r²SCAN run on AgCu5Al2 (R-3m) finished: volume per atom = 13 Å³/atom
PET-OMAD-S (machine-learned potential) run on ZnAlPS (R3m) finished: lowest zone-center optical phonon frequency (negative if imaginary) = 85.70 cm-1
GGA-PBE run on layered perovskite Sr2RuO4 (I4/mmm), -1.6% biaxial strain in the (001) plane finished: electronic density of states near the Fermi level (within about 0.2 eV) = 0.443 states/eV per atom, DOS spin polarization near E_F = 8.35 %, maximum spin magnetic moment on a single atom = 0.140 μB, energy relative to the unstrained structure = 7.441 meV atom⁻¹, mean in-plane stress (negative in compression) = -5.568 GPa
WC run on Sr2NbTiO6 (P4/mmm), at 2 GPa finished: electronic density of states near the Fermi level (within about 0.2 eV) = 0.184 states/eV per atom
GGA-PBEsol run on BaSrTi2O6 (Pm), -0.8% biaxial strain in the (100) plane finished: unit-cell parameter a = 4.008 Å, b lattice parameter = 3.899 Å, c-axis length = 7.849 Å, ρ_calc = 5.640 g/cc, avg. NN distance r_NN = 2.064 Å, min. Ti–1NN distance = 1.853 Å
GGA-PBE run on copper(I) gallium oxide (P3m1) finished: volume per atom = 13 Å³/atom; vs observed: CuGaO2 (R-3m): volume = 11.32 Å³/atom (diffraction)
PW91 run on TiC2O6 (C222) finished: heat of formation = -1.5 eV per atom
LDA run on SiGe (P-6m2) (remark: without LO-TO splitting) finished: ω_max(Γ) = 468 cm-1; vs observed: Si0.5Ge0.5 (diamond-type random alloy, Fd-3m): highest zone-centre phonon = 490 cm⁻¹ (film, 300 K, Raman scattering)
LDA run on Zr2HfTiO8 (P1) (remark: doubtful) finished: min. Zr–1NN distance = 2.034 Å
GGA-PBE run on VNiF (R3m), ε_biax = -0.75% in the (0001) plane finished: electronic density of states near the Fermi level (within about 0.2 eV) = 0.962 states/eV per atom, Fermi-surface average of v_F = 2.620 10⁵ m/s, energy relative to the unstrained structure = 1.357 meV atom⁻¹, mean in-plane stress (negative in compression) = -2.325 GPa
r²SCAN run on CdAl2SnO6 (P-6m2) finished: volume per atom = 12 Å³/atom
GGA-PBE run on Al4AsP3 (P-43m) finished: Hill-averaged shear modulus G_H = 45.21 GPa, Hill-averaged Young's modulus = 113.8 GPa, C11 = 120.0 GPa, C12 = 58.02 GPa, C44 = 58.25 GPa